{"compound": "PdAuIn4Sb4", "space_group": "C222", "method": "MACE-MPA-0 (machine-learned potential)", "remark": "without LO-TO splitting", "highest phonon wavenumber at q = 0 (without LO–TO splitting) [cm⁻¹]": 124}
{"compound": "SnGeSi₂O₈", "space_group": "Cmm2", "method": "rigid-ion Morse (force field)", "remark": "without LO-TO splitting", "highest phonon wavenumber at q = 0 (without LO–TO splitting) [cm⁻¹]": 985}
{"compound": "Ga₃AsSb₂", "space_group": "I4̄m2", "method": "MACE-MPA-0+D3(BJ) (machine-learned potential)", "remark": "without LO-TO splitting", "highest phonon wavenumber at q = 0 (without LO–TO splitting) [cm⁻¹]": 235}
{"compound": "AlGaN₂", "space_group": "P3m1", "method": "PBE", "remark": "without LO-TO splitting", "highest phonon wavenumber at q = 0 (without LO–TO splitting) [cm⁻¹]": 685}
{"compound": "sodium monoxide (Na₂O)", "space_group": "Pn3̄m", "system": "keeping the Ag₂O lattice", "method": "RPBE", "remark": "without LO-TO splitting", "highest phonon wavenumber at q = 0 (without LO–TO splitting) [cm⁻¹]": 521}
{"compound": "AuAgHg2", "space_group": "Fm-3m", "system": "on the lattice of AuAgGa2", "method": "MACE-MPA-0 (machine-learned potential)", "remark": "without LO-TO splitting", "highest phonon wavenumber at q = 0 (without LO–TO splitting) [cm⁻¹]": 137}
{"compound": "ZnCd₃Se₂Te₂", "space_group": "P3m1", "method": "PBE", "remark": "without LO-TO splitting", "highest phonon wavenumber at q = 0 (without LO–TO splitting) [cm⁻¹]": 182}
{"compound": "MgLu₄Pd₂Zn", "space_group": "R3̄m", "method": "MACE-MPA-0 (machine-learned potential)", "remark": "without LO-TO splitting", "highest phonon wavenumber at q = 0 (without LO–TO splitting) [cm⁻¹]": 211}
{"compound": "sphalerite zinc monoselenide", "system": "(001) plane strained biaxially by -1.5%", "method": "Stillinger-Weber (force field)", "remark": "without LO-TO splitting", "highest phonon wavenumber at q = 0 (without LO–TO splitting) [cm⁻¹]": 343, "observed": "unstrained ZnSe (zinc blende, F-43m): highest zone-centre phonon = 205 cm⁻¹ (powder, 300 K, Raman scattering)"}
{"compound": "AlSnTe₂", "space_group": "P4/mmm", "system": "keeping the InSnTe₂ lattice", "method": "PBEsol", "remark": "without LO-TO splitting", "highest phonon wavenumber at q = 0 (without LO–TO splitting) [cm⁻¹]": 82}
{"compound": "h-boron nitride", "system": "+1.6% axial strain along [112̄0] at fixed cross-section", "method": "rev-vdW-DF2", "remark": "without LO-TO splitting", "highest phonon wavenumber at q = 0 (without LO–TO splitting) [cm⁻¹]": 1313, "observed": "unstrained BN (hexagonal, P63/mmc): highest zone-centre phonon = 1370 cm⁻¹ (Lorentz oscillator parameters from literature infrared data)"}
{"compound": "CdHg₃STe₃", "space_group": "Pmm2", "system": "ε_[100] = +2.25%, uniaxial", "method": "Stillinger-Weber (force field)", "remark": "without LO-TO splitting", "highest phonon wavenumber at q = 0 (without LO–TO splitting) [cm⁻¹]": 323}
{"compound": "TiGeO4", "space_group": "Cmmm", "method": "PBE", "remark": "without LO-TO splitting", "highest phonon wavenumber at q = 0 (without LO–TO splitting) [cm⁻¹]": 772}
{"compound": "SnSiO4", "space_group": "R-3m", "method": "SevenNet-0 (machine-learned potential)", "remark": "without LO-TO splitting", "highest phonon wavenumber at q = 0 (without LO–TO splitting) [cm⁻¹]": 1159}
{"compound": "Ti₂SiGe", "space_group": "P6̄m2", "system": "(0001) plane strained biaxially by -2.4%", "method": "r2SCAN", "remark": "without LO-TO splitting", "highest phonon wavenumber at q = 0 (without LO–TO splitting) [cm⁻¹]": 414}
{"compound": "TaHfC2", "space_group": "P-6m2", "method": "PET-MAD-S 1.6 (machine-learned potential)", "remark": "without LO-TO splitting", "highest phonon wavenumber at q = 0 (without LO–TO splitting) [cm⁻¹]": 903}
{"compound": "Cs₄SeS₄", "space_group": "P4̄3m", "system": "+4.5% (111) biaxial strain, out-of-plane dimension fixed", "method": "PBEsol", "remark": "without LO-TO splitting", "highest phonon wavenumber at q = 0 (without LO–TO splitting) [cm⁻¹]": 270}
{"compound": "InAlAsBi", "space_group": "Pmm2", "system": "on the lattice of InAlAsSb", "method": "PBEsol", "remark": "without LO-TO splitting", "highest phonon wavenumber at q = 0 (without LO–TO splitting) [cm⁻¹]": 320}
{"compound": "PbMgS₂", "space_group": "P3m1", "method": "MACE-MPA-0 (machine-learned potential)", "remark": "without LO-TO splitting", "highest phonon wavenumber at q = 0 (without LO–TO splitting) [cm⁻¹]": 288}
{"compound": "SiGe", "space_group": "P6̄m2", "system": "+1.6% axial strain along [112̄0] at fixed cross-section", "method": "PET-OMat-S (machine-learned potential)", "remark": "without LO-TO splitting", "highest phonon wavenumber at q = 0 (without LO–TO splitting) [cm⁻¹]": 466, "observed": "Si0.5Ge0.5 (diamond-type random alloy, Fd-3m): highest zone-centre phonon = 490 cm⁻¹ (film, 300 K, Raman scattering)"}
{"compound": "Al₅As₄Sb", "space_group": "R3m", "method": "GFN1-xTB (tight binding)", "remark": "without LO-TO splitting", "highest phonon wavenumber at q = 0 (without LO–TO splitting) [cm⁻¹]": 408}
{"compound": "Hf₂Ag", "space_group": "I4/mmm", "method": "PET-MAD-S 1.6 (machine-learned potential)", "remark": "without LO-TO splitting", "highest phonon wavenumber at q = 0 (without LO–TO splitting) [cm⁻¹]": 154}
{"compound": "WMoTe₄", "system": "two-dimensional crystal", "method": "PBE", "remark": "without LO-TO splitting", "highest phonon wavenumber at q = 0 (without LO–TO splitting) [cm⁻¹]": 276}
{"compound": "ZrSSe", "system": "sheet", "method": "revPBE", "remark": "without LO-TO splitting", "highest phonon wavenumber at q = 0 (without LO–TO splitting) [cm⁻¹]": 306}